First-principles data

| Compound | Symmetry | Method | Remark | Cell volume per atom [Å^3/atom] | expt. |
|---|---|---|---|---|---|
| BaP₃ | C2/m | HSE | - | 24.7 | - |
| BaCa3Pd | I4mm | PET-OMat-S (machine-learned potential) | - | 40.1 | - |
| Mn₂AlSi | P4/mmm | GGA-PBEsol | - | 11.5 | - |
| ZrNb₄Mn₅ | P4/mmm | MACE-MPA-0 (machine-learned potential) | - | 14.8 | - |
| Co₅Ni₄Ag₃ | Cm | GGA-PBEsol | - | 12.0 | - |
| Ni₂B | I4/mcm | BEEF-vdW | - | 8.9 | volume 8.82 Å³/atom (diffraction) |
| BaBrI | P6̄2m | AM05 | - | 36.8 | - |
| Ba2InO3F | P4/nmm | GGA-PBEsol | - | 17.1 | - |
| Mo2Co3Si4 | Imm2 | r²SCAN | - | 13.5 | - |
| Sb2SeTe2 | P21/m | rVV10 | - | 32.4 | Sb2SeTe2 (R-3m): volume 30.32 Å³/atom (302 K, diffraction) |
| Hf₅Zn₂Al | Fmmm | r²SCAN | - | 19.0 | - |
| ordered BaTe₀.₂₅Se₀.₇₅ | Im3̄m | PET-OMAD-S (machine-learned potential) | - | 31.9 | - |
| La₅PbSiO₁₂ | C2 | GGA-PBEsol | - | 15.1 | - |
| Y₂Cr₃FeCo₂C₂ | Fmmm | GGA-PBEsol | not the ground state | 12.3 | - |
| SiSe₂ | I4̄2d | MACE-MPA-0 (machine-learned potential) | - | 27.5 | SiSe2 (Ibam): volume 28.28 Å³/atom (diffraction) |
| Bi₆Se₄S₂Te₃ | P1̄ | rev-vdW-DF2 | - | 30.3 | - |
| MgScCu2 | Fm-3m | r²SCAN | - | 16.0 | - |
| Cd2Zn3S4Se | Imm2 | Stillinger-Weber (force field) | - | 22.3 | - |
| SrInSnH | P3m1 | PET-OMAD-S+D3(BJ) (machine-learned potential) | - | 22.4 | - |
| ordered Ba₀.₅Sr₀.₅PdPb₃ | Amm2 | r²SCAN | - | 29.7 | - |
| ordered PbSnS₀.₅Te₁.₂₅Se₀.₂₅ | P2/m | r²SCAN | - | 30.8 | - |
| La₆Ni₄N₆Sb₃P | Amm2 | GGA-PBEsol | - | 17.2 | - |
| Ta₂NbIn₂Se₆ | R32 | MACE-MPA-0 (machine-learned potential) | - | 24.3 | - |
| BaPbCr₂O₈ | I4̄ | OFR2 | - | 14.6 | - |
| VCo₃ | R3̄m | GGA-PBEsol | - | 10.4 | VCo3 (P6/mmm): volume 11.21 Å³/atom (diffraction) |
| ordered Mg₀.₅Zn₀.₅Se₀.₁₂₅Te₀.₈₇₅ | Pmm2 | DFT-LDA | - | 29.3 | - |
| CsTlZn2Sb2 | P-3m1 | PET-OMat-S (machine-learned potential) | - | 34.1 | - |
| Ti₈Ge₄AlSnPb₂ | C2/m | GGA-PBEsol | - | 18.7 | - |
| Cu2HfSSe2 | C2/m | GGA-PBEsol | - | 19.5 | - |
| InAu₂Sb | Pmma | PET-OMat-S (machine-learned potential) | - | 24.0 | - |
| SrAu₂Ga₂Sn | P3̄m1 | PET-OMat-S (machine-learned potential) | - | 23.1 | - |
| Ag₄Al₃ | R3m | r2SCAN+D3(BJ) | - | 16.2 | - |